DFT results

| compound | space group | system | experiment | method | result |
|---|---|---|---|---|---|
| Li2Pd2H | P4/mmm | compare: elements | - | RPBE | V_RPBE 12.22 Å³ per atom; formation energy computed using the RPBE functional -0.371 eV atom⁻¹ |
| Y8CN3 | R-3m | compare: mixture | - | RPBE | V_RPBE 21.96 Å³ per atom; formation energy computed using the RPBE functional -0.813 eV atom⁻¹; RPBE max. site moment 0.00 μ_B |
| monocalcium aluminate | P2_1/m | compare: mixture | CaAl2O4 (P21/c): volume 12.73 Å³/atom (diffraction), formation enthalpy -2321.3 kJ/mol (298 K) | RPBE | V_RPBE 10.93 Å³ per atom; formation energy computed using the RPBE functional -2.824 eV atom⁻¹ |
| Mo3Re2C | P4_132 | compare: mixture | - | RPBE | V_RPBE 14.01 Å³ per atom; formation energy computed using the RPBE functional 0.010 eV atom⁻¹ |
| Sc3RhSi3 | Pnma | compare: mixture | - | RPBE | V_RPBE 17.60 Å³ per atom; formation energy computed using the RPBE functional -0.936 eV atom⁻¹; RPBE max. site moment 0.00 μ_B |
| HfNb5C4 | C2/m | compare: mixture | - | RPBE | V_RPBE 13.62 Å³ per atom; formation energy computed using the RPBE functional -0.536 eV atom⁻¹ |
| Ni3Si2 | Cmcm | compare: mixture | Ni3Si2 (Cmc21): formation enthalpy -0.481 eV/atom (298 K) | RPBE | V_RPBE 11.74 Å³ per atom; formation energy computed using the RPBE functional -0.487 eV atom⁻¹ |
| Hf5Si3 | P6_3/mcm | compare: mixture | formation enthalpy -559 kJ/mol (298 K) | RPBE | V_RPBE 18.93 Å³ per atom; formation energy computed using the RPBE functional -0.714 eV atom⁻¹ |
| ScGe2 | Cmcm | compare: mixture | - | RPBE | V_RPBE 19.16 Å³ per atom; formation energy computed using the RPBE functional -0.525 eV atom⁻¹ |
| Mg4NiCu | P6_222 | compare: mixture | - | RPBE | V_RPBE 18.31 Å³ per atom; formation energy computed using the RPBE functional -0.142 eV atom⁻¹ |
| ZrNbC2 | R-3m | compare: elements | - | RPBE | V_RPBE 12.25 Å³ per atom; formation energy computed using the RPBE functional -0.684 eV atom⁻¹ |
| LaZnGa | P63/mmc | compare: structure | - | RPBE | V_RPBE 24.42 Å³ per atom; formation energy computed using the RPBE functional -0.534 eV atom⁻¹ |